First-principles data

(001) aragonite-type PbCO3 surface, 4.3 Å thin film
functional: PBE
calculated band gap Eg: 3.33 eV
lab value: bulk PbCO3 (Pnma): band gap = 4.4 eV

monoclinic GaAlO3
functional: r2SCAN
calculated band gap Eg: 4.22 eV
lab value: GaAlO3 (alloy, R-3c): band gap = 6.45 eV (film, XPS energy-loss onset)

cotunnite-type CaH2 [Pnma], (100) surface, 5.9 Å film
functional: r²SCAN+D4
calculated band gap Eg: 3.72 eV

Ge3Si [P-4m2]
functional: HSE03
calculated band gap Eg: 0.78 eV

AgAl5 [C2/m], (100) surface, 14.1 Å film
functional: r2SCAN
calculated band gap Eg: 0.00 eV

Mg2Zn3CdO6 [Cm]
functional: HSE06@PBE
calculated band gap Eg: 2.87 eV

GaNbS2Se2 [Pm], atomically thin sheet, 1L
functional: r²SCAN+D3(BJ)
calculated band gap Eg: 0.30 eV

GeSi4C5 [I-4m2]
functional: GFN1-xTB (tight binding)
calculated band gap Eg: 2.03 eV

(11-20) NaLaO2 surface [R-3m], 5.4 Å thin film
functional: HSE06@PBE
calculated band gap Eg: 3.11 eV

(001) WNbSi4 surface [I41/amd], 4.0 Å thin film
functional: PBEsol
calculated band gap Eg: 0.00 eV

(010) YScInN3 surface [Imm2], 7.1 Å thin film
functional: HSE06
calculated band gap Eg: 2.32 eV

Zr2Sn2S5Se3, sheet
functional: HSE06
calculated band gap Eg: 0.45 eV

cubic ZnSe
functional: HSE06@PBE
calculated band gap Eg: 2.37 eV
lab value: band gap = 2.82 eV

GeC3 [P-4m2]
functional: HSE06
calculated band gap Eg: 2.24 eV

(0001) ilmenite-type MgSnO3 surface [R-3], 19.0 Å thin film
functional: HSE06@PBE
calculated band gap Eg: 4.33 eV
lab value: MgSnO3 (phase not stated): optical gap = 3.38 eV (film, direct allowed, spray-deposited from 1:1 Mg:Sn solution, annealed at 500 C, Tauc plot)

ordered In0.5Al0.5Sb [R3m]
functional: PBEsol
calculated band gap Eg: 0.42 eV